First-principles data

With DFT-r2SCAN, we obtain for ScLu2Li3Te6 (space group P-31m) an average volume per atom of 27 Å³ per atom.
With TM, we obtain for VSr3AsO8 (space group R3m) an average volume per atom of 14 Å³ per atom.
With DFT-PBEsol, we obtain for GaAl3Cr (space group R-3m) an average volume per atom of 18 Å³ per atom.
With r²SCAN+SOC, we obtain for LuCuSn (space group P63mc) an average volume per atom of 20 Å³ per atom.
Calculations on Co2ZrCa (space group P4/mmm) with HSE12 (remark: doubtful) yield an average volume per atom of 20 Å³ per atom.
Calculations on Ti3NbCN3 (space group P4mm) with PET-MAD-S 1.6 (machine-learned potential) yield an average volume per atom of 10 Å³ per atom.
With DFT-r2SCAN, we obtain for TiAg2 (space group P4/nmm) an average volume per atom of 17 Å³ per atom.
With DFT-PBEsol, we obtain for GaIn2AsSb2 (space group P-4m2) (at 6 GPa) an average volume per atom of 28 Å³ per atom.
Calculations on Au2Ti (space group I4/mmm) with HISS yield an average volume per atom of 17 Å³ per atom. As measured, Au2Ti (I4/mmm) has a volume of 16.74 Å³/atom (diffraction).
With PET-OMat-S (machine-learned potential), we obtain for VZrTaN3 (space group P3) an average volume per atom of 11 Å³ per atom.
With AM05, we obtain for ZnCdSr (space group P4/nmm) an average volume per atom of 27 Å³ per atom.
Calculations on SiC (space group P42/mnm) with DFT-PBEsol yield an average volume per atom of 11 Å³ per atom. In the lab, SiC (24-layer polytype, R3m) shows a volume of 10.37 Å³/atom (diffraction).
With HSEsol, we obtain for Au2YGe2 (space group I4/mmm) an average volume per atom of 19 Å³ per atom.
With r²SCAN+D3(BJ), we obtain for GaIn3Se2S2 (space group Cm) (at 1.5 GPa) an average volume per atom of 23 Å³ per atom.
With DFT-r2SCAN, we obtain for Al2Te3 (space group Cc) (at 1.5 GPa) an average volume per atom of 31 Å³ per atom.
Calculations on Bi2GeO5 (space group Cmc21) with MACE-MPA-0 (machine-learned potential) yield an average volume per atom of 15 Å³ per atom. When Bi2GeO5 (Cmc21) is measured, the volume is 14.46 Å³/atom (diffraction).
Calculations on Cs4IF3 (space group Pm-3m) with DFT (LDA) yield an average volume per atom of 35 Å³ per atom.
With PET-OMat-S (machine-learned potential), we obtain for Fe4MnEr (space group F-43m) an average volume per atom of 14 Å³ per atom.
Calculations on Sr2NBr (space group R3m) with DFT-r2SCAN yield an average volume per atom of 25 Å³ per atom. When Sr2NBr (R-3m) is measured, the volume is 24.37 Å³/atom (diffraction).
Calculations on AlGaZn3Se6 (space group R3m) with HISS yield an average volume per atom of 22 Å³ per atom.
With DFT (LDA), we obtain for ZnSrO2 (space group Pnma) an average volume per atom of 13 Å³ per atom. In experiments on it, the volume is 13.90 Å³/atom (diffraction).
With DFT (LDA), we obtain for CuAg2AsTe4 (space group I-4) (+2% biaxial strain in the (110) plane) an average volume per atom of 29 Å³ per atom.
With DFT-PBEsol, we obtain for MgZn (space group R-3m) an average volume per atom of 18 Å³ per atom.
Calculations on GaNb2Ta (space group P4/mmm) with WC yield an average volume per atom of 17 Å³ per atom.
Calculations on Ge2Si (space group Imma) with GFN1-xTB (tight binding) yield an average volume per atom of 23 Å³ per atom.
Calculations on GaPt2TiSr (space group I-4m2) with r²SCAN-L yield an average volume per atom of 20 Å³ per atom.
Calculations on Rb2ZnO2 (space group I4/mmm) with OFR2 yield an average volume per atom of 22 Å³ per atom. As measured, Rb2ZnO2 (P21/c) has a volume of 21.15 Å³/atom (diffraction).
Calculations on Cu2SrO3 (space group Pmmn) with HSE12s yield an average volume per atom of 13 Å³ per atom.
Calculations on Sc2ZrAgCu2Al3 (space group Amm2) with DFT-PBEsol yield an average volume per atom of 17 Å³ per atom.
Calculations on Ag2CdSiS4 (space group I-42m) with DFT (LDA) yield an average volume per atom of 21 Å³ per atom.
With DFT-HSE06, we obtain for PdPt6Ti (space group P4/mmm) an average volume per atom of 15 Å³ per atom.
Calculations on HgZn2O3 (space group R-3m) with DFT-r2SCAN yield an average volume per atom of 12 Å³ per atom.